1. orthorhombic Cd₂Hg₂SeTe₃ in No. 38, neutral Te_Cd defect (next to 2 Se and 2 Te), supercell size: 32 atoms, reference: pure elements: r2SCAN energy of formation 2.68 eV
2. K2HgTe2 in C2/m, (010) surface, 3.5 Å film: PBEsol E_vac − E_VBM 4.47 eV
3. monoclinic NaMn₃O₆(010) in No. 12, t_film = 8.4 Å: PBEsol γ_surf 1.25 J/m²
4. hexagonal ZrCuSn in No. 187: PET-MAD-S 1.6 (machine-learned potential) (remark: without LO-TO splitting) top zone-centre optical mode 213 cm-1
5. tetragonal Nb₃W₂Mo in No. 99: r2SCAN unit cell dimension a 3.215 Å, cell length c 9.743 Å, ρ 12.24 g/cm^3, average nearest-neighbor distance 2.767 Å, minimum atomic pair distance r_min 2.737 Å
6. monoclinic In₅Al₃P₇Sb in No. 6, neutral Al_In defect (site 2 of 5), 32 atoms/cell: r2SCANh calculated widest DOS gap near the Fermi level EF 1.643 eV, calculated energy of the lowest unoccupied state relative to the highest occupied state 1.643 eV
7. tetragonal Sc₅AuAl₄(101) in No. 123, t_film = 9.9 Å: HSE06 work function φ 3.58 eV
8. monoclinic Co₄Ni(100) in No. 12, t_film = 3.5 Å: PBEsol γ_surf 2.82 J/m²
9. Y2NbIr3 in P63/mmc, Ta substituting for Nb, 1 in 6: TM (remark: doubtful: it includes the strain energy of another functional's geometry) substitution energy E_sub -0.20 eV
10. Ta2WN3 in P-6m2, (11-20) surface, 5.8 Å film: r2SCAN+SOC work function φ 4.62 eV
11. YHfP₂, thin film exposing the (112̄0) face, approximately 8 Å thick, indexed in the ordered unit cell, with Lu on the outermost Y sites: r2SCAN work function φ 3.83 eV
12. tetragonal Nb₂Rh(101) in No. 140, t_film = 8.0 Å: r2SCAN+SOC calculated band gap 0.00 eV
13. tetragonal Pd₇CuP₂(100) in No. 139, t_film = 3.9 Å: BEEF-vdW (remark: doubtful) DOS within ~0.2 eV of EF 0.350 states/eV per atom
14. Ba2Zn6Sn3 in P31m: optB86b-vdW DOS within ~0.4 eV of EF 0.285 states/eV per atom
15. orthorhombic RuNi₅ in No. 59: r2SCAN atomic volume 11.2 Å³/atom
16. rhombohedral Ti₂AlC in No. 160, Zr_Ti defect (site 1 of 2), on 1 of 14 sublattice sites: r2SCAN DOS within ~0.4 eV of EF 0.407 states/eV per atom
17. trigonal ZrTa₄Nb₃N₈ in No. 156, S_N defect (site 6 of 8), S doping level: 12.5%: PBEsol DOS within ~0.4 eV of EF 0.350 states/eV per atom
18. orthorhombic CdZn₃O₄ in No. 31, Cu_Cd defect, on 1 of 4 sublattice sites: LDA total spin magnetic moment of the cell 1 μ_B, maximum local spin moment 0.529 μ_B
19. monoclinic MgCd₂ZnS₃Te in No. 6: HSEsol (remark: doubtful: it includes the strain energy of another functional's geometry) energy relative to the composition-weighted average of Cd₃ZnS₃Te and Mg₃ZnS₃Te in their Pm forms 5.891 meV/atom
20. YbRu₂Si₂, thin film exposing the (100) face, thickness ~8 Å, Fe replacing the outermost Ru atoms: r2SCAN (remark: doubtful) DOS within ~0.2 eV of EF 0.412 states/eV per atom
21. rhombohedral LiRuO₃ in No. 167: PBEsol ΔEf -1.35 eV atom⁻¹
22. trigonal CsHgBiF₆ in No. 149: PBEsol stiffness matrix element C33 17.62 GPa, stiffness matrix element C44 8.05 GPa, νH 0.359, aggregate compressional wave velocity VP 2.365 km s⁻¹, transverse sound velocity vt of the polycrystalline aggregate 1.109 km s⁻¹, Debye temperature from elastic constants 130.6 K
23. orthorhombic Mn₄Pt₂CuAg in No. 21: HSE06 (remark: not the ground state) νH 0.338, aggregate compressional wave velocity VP 4.133 km s⁻¹, transverse sound velocity vt of the polycrystalline aggregate 2.046 km s⁻¹, Debye temperature from elastic constants 273.2 K
24. orthorhombic TiTaW₂ in No. 44: EAM (force field) K0 207 GPa
25. monoclinic SnSSe in No. 15, atomically thin sheet, layer count 3: r2SCAN+rVV10 hole effective mass (harmonic mean over directions) 0.730 m₀
26. rhombohedral CuPbF₆ in No. 148: r2SCAN calculated band gap 0.00 eV
27. Ga3AlAs2Sb2 in Pm: MN15 calculated widest DOS gap near the Fermi level EF 1.865 eV, calculated energy of the lowest unoccupied state relative to the highest occupied state 1.865 eV
28. trigonal Ge₃Si₂C(112̄0) in No. 156, t_film = 5.6 Å: PBEsol work function φ 4.69 eV
29. monoclinic Na₂YScSe₄ in No. 10: vdW-DF3-opt1 (remark: doubtful: it includes the strain energy of another functional's geometry) ΔEf -1.73 eV atom⁻¹
30. CsCuC2 in P42/mmc: r2SCAN unit cell dimension a 4.906 Å, cell length c 9.301 Å [experimental value: a = 4.941 Å (X-ray powder diffraction)]
31. Rb2PuO2Cl4 in C2/m, N substituting for O, 25% N: HSE06 calculated energy of the lowest unoccupied state relative to the highest occupied state 2.218 eV, total spin magnetic moment of the cell 3 μ_B, maximum local spin moment 2.259 μ_B
32. monoclinic In₅Cl₃I₂ in No. 12: PET-OMat-S (machine-learned potential) (remark: without LO-TO splitting) top zone-centre optical mode 115 cm-1